{"formula": "monoclinic Cu5In", "sg": "C2/m, No. 12", "xc": "r2SCAN", "plasma frequency ω_p [eV]": 8.56, "rms band velocity at the Fermi level [×10⁵ m/s]": 11.3, "electrical resistivity times electron MFP [×10⁻¹⁶ Ω m²]": 7.80, "smallest intraband plasma frequency [eV]": 8.40, "maximum plasma frequency [eV]": 8.83, "product of bulk resistivity and mean free path (ρ_0λ) along the optimal axis [×10⁻¹⁶ Ω m²]": 7.29}
{"formula": "Te2Se", "sg": "R3m", "xc": "r2SCAN+rVV10", "C11 [GPa]": 68.7, "C12 [GPa]": 22.1, "C13 [GPa]": 14.2, "C33 [GPa]": 32.9, "C44 [GPa]": 7.0, "C14 [GPa]": -1.5}
{"formula": "monoclinic FeTe2 (iron ditelluride)", "sg": "C2/m, No. 12", "xc": "HSE06", "calculated band gap [eV]": 0.00, "observed": "FeTe2 (Pnnm): band gap 0.35 eV (electrical transport)"}
{"formula": "orthorhombic AgPdRhO4", "sg": "Imma, No. 74", "xc": "r2SCAN", "energy separation ΔE to the next valence band [eV]": 0.00}
{"formula": "MgAg6Zn", "sg": "P-6m2", "xc": "r2SCAN", "silver 4d occupation number per atom": 9.9, "occupied Ag 4d band center relative to the Fermi level [eV]": -5.05, "zinc 3d occupation number per atom": 10, "occupied Zn 3d band center relative to the Fermi level [eV]": -7.60}
{"formula": "monoclinic Sr6RuIr2O12", "sg": "C2/m, No. 12", "xc": "r2SCAN", "Sr 4d partial density of states at the Fermi level per eV per Sr atom": 0.034, "Ru 4d partial density of states at the Fermi level per eV per Ru atom": 0.43, "Ir 5d partial density of states at the Fermi level per eV per Ir atom": 1.27, "O 2p partial density of states at the Fermi level per eV per O atom": 0.15}
{"formula": "TiNi4Pt3", "sg": "I4/mmm", "xc": "r2SCAN", "plasma frequency ω_p [eV]": 3.50, "rms band velocity at the Fermi level [×10⁵ m/s]": 3.04, "electrical resistivity times electron MFP [×10⁻¹⁶ Ω m²]": 14.9, "smallest intraband plasma frequency [eV]": 2.56, "maximum plasma frequency [eV]": 3.89, "product of bulk resistivity and mean free path (ρ_0λ) along the optimal axis [×10⁻¹⁶ Ω m²]": 12.8}
{"formula": "tetragonal Rh2CuGe", "sg": "P4/mmm, No. 123", "xc": "r2SCAN", "product of resistivity and electron mean free path along the least favourable axis [×10⁻¹⁶ Ω m²]": 16.7}